First-principles data

Within DFT-r2SCAN, the (10-11) surface plane of intermetallic La<sub>4</sub>Zn<sub>2</sub>In in R-3m, rhombohedral (8.9 Å thick film) is found to have a surface energy of 0.83 J/m2.
Within DFT-r2SCAN, the (101) surface of Ti3Ni2 in P4/mmm (8.7 Å film) is found to have an avg. NN distance r<sub>NN</sub> of 2.504 Å, a vertical distance between the film's topmost and bottommost nuclei of 8.034 Å and a shortest interatomic distance of 2.349 Å.
Within DFT-HSE06, an arsenic dopant on a selenium site (As<sub>Se</sub>) in ordered SnSe<sub>0.25</sub>Te<sub>0.75</sub> in Cmmm, orthorhombic (1 in every 4 substituted) is found to have a computed energy separation between the highest filled and lowest empty states of 0.000 eV.
Within BEEF-vdW, L12 Fe3Ga in Pm-3m is found to have a mean density of states in a window of roughly ±0.4 eV centred on E<sub>F</sub> of 0.603 states/eV per atom, a spin polarization near the Fermi level of -44.09 % and a max. atomic spin moment m<sub>s</sub> of 2.399 μ_B. In experiments on Fe3Ga (Fm-3m), the ordered moment is 1.7 μB (for Fe).
intermetallic YLu<sub>2</sub>Ni<sub>3</sub>In<sub>3</sub> in Amm2, orthorhombic was studied in optPBE-vdW, where its mean density of states in a window of roughly ±0.4 eV centred on E<sub>F</sub> equals 0.675 states/eV per atom.
A gallium dopant on an aluminum site (Ga<sub>Al</sub>) in intermetallic MnFe<sub>2</sub>Al in I4/mmm, tetragonal (1 in every 8 substituted) was studied in SevenNet-0 (machine-learned potential), where its substitution energy equals 0.46 eV.
MnCoO4 in C2/m was studied in r²SCAN+D3(BJ), where its enthalpy of formation equals -1.48 eV/atom.
Within PET-OMAD-S (machine-learned potential), the titanium osmium ruthenium silicide Ti<sub>2</sub>Os<sub>3</sub>RuSi<sub>2</sub> in Pn-3m, cubic is found to have a bulk modulus B of 262 GPa.
A neutral Zr-on-Pd antisite (site 1 of 5) in ZrTi3Pd12 in P4/mmm (32-atom cell) was studied in r²SCAN+SOC, where its mean density of states in a window of roughly ±0.4 eV centred on E<sub>F</sub> equals 0.433 states/eV per atom.
Within DFT-r2SCAN, a tungsten dopant on a tantalum site (W<sub>Ta</sub>) in γ′-Co<sub>3</sub>Ta (1 in every 8 substituted) is found to have a mean density of states in a window of roughly ±0.4 eV centred on E<sub>F</sub> of 0.783 states/eV per atom.
Within r²SCAN+SOC, the (11-20) surface plane of ClCsF<sub>6</sub> in R-3, rhombohedral (3.9 Å thick film) (remark: doubtful: it includes the strain energy of another functional's geometry) is found to have a surface energy of 0.11 J/m2.
The (10-10) surface of Ag2V3S6Te in P-62m (14.1 Å film) was studied in SevenNet-0 (machine-learned potential), where its surface energy equals 0.65 J/m2.
Within N12, the (100) surface plane of intermetallic BaCo<sub>2</sub>Ga<sub>5</sub> in Immm, orthorhombic (10.1 Å thick film) (remark: doubtful: it includes the strain energy of another functional's geometry) is found to have a surface energy of 1.20 J/m2.
Within DFT-HSE06, Cd substituting for Hg in Ca2HgSn in Fm-3m (1 in 8) is found to have a substitution energy of 0.51 eV.
The (001) surface plane of dilithium peroxide in Pnma, orthorhombic (15.4 Å thick film) was studied in HISS, where its computed minimum vertical band gap equals 4.832 eV. Experiment gives bulk LiO (P63/mmc) an optical gap of 3.0 eV (powder, 295 K, UV/Vis diffuse reflectance).
Within DFT-PBEsol, a neutral magnesium monovacancy (V<sub>Mg</sub>) in intermetallic MgScGa in P31m, trigonal (27 atoms/cell) is found to have a mean density of states in a window of roughly ±0.4 eV centred on E<sub>F</sub> of 0.514 states/eV per atom.
The (010) surface plane of cesium gold phosphide CsAu<sub>2</sub>P in Cmcm, orthorhombic (14.4 Å thick film) was studied in BLYP, where its electron affinity χ equals 1.62 eV.
Within DFT-HSE06, a sulfur dopant on a nickel site (S<sub>Ni</sub>) (site 2 of 2) in T′-La-438 (1 in every 6 substituted) (remark: doubtful: this method may have relaxed the cell to another structure than the given one) is found to have a mean density of states in a window of roughly ±0.4 eV centred on E<sub>F</sub> of 0.039 states/eV per atom, a spin polarization near the Fermi level of 72.27 %, a total spin moment per cell of 4 μ_B and a max. atomic spin moment m<sub>s</sub> of 0.967 μ_B.
A 2D form of ordered W<sub>0.5</sub>Mo<sub>0.5</sub>S<sub>1.5</sub>Se<sub>0.5</sub> in Pmn2<sub>1</sub>, orthorhombic (number of layers: 3) was studied in HSE06+D3 (remark: doubtful), where its electron affinity χ equals 4.72 eV.
Zn substituting for Co (next to 10 Co and 2 W) in WCo8 in I4/mmm (1 in 24) was studied in DFT-PBEsol, where its mean density of states in a window of roughly ±0.4 eV centred on E<sub>F</sub> equals 1.204 states/eV per atom, its spin polarization near the Fermi level equals -41.78 %, its total spin moment per cell equals 24.76 μ_B and its max. atomic spin moment m<sub>s</sub> equals 1.335 μ_B.
Within PBEsol+SOC, the (001) surface plane of NaCl-type neptunium mononitride (4.8 Å thick film) is found to have a mean density of states in a window of roughly ±0.2 eV centred on E<sub>F</sub> of 2.178 states/eV per atom, a max. atomic spin moment m<sub>s</sub> of 3.196 μ_B and a maximum absolute m<sub>orb</sub> over all atomic sites of 2.979 μ_B.
Within BEEF-vdW, GePd<sub>3</sub>Pt<sub>3</sub>Si<sub>2</sub> in P3, trigonal is found to have a mean density of states in a window of roughly ±0.4 eV centred on E<sub>F</sub> of 0.221 states/eV per atom.
AuCd<sub>3</sub>Se<sub>12</sub>Te<sub>6</sub>Zn<sub>14</sub> in Cm, monoclinic was studied in DFT-HSE06, where its computed largest gap near E<sub>F</sub> equals 1.342 eV and its computed energy separation between the highest filled and lowest empty states equals 0.000 eV.
The (10-10) surface plane of iridium aluminum silicide IrAl<sub>6</sub>Si<sub>2</sub> in P-62m, hexagonal (17.3 Å thick film) was studied in DFT (LDA), where its work function φ equals 3.99 eV.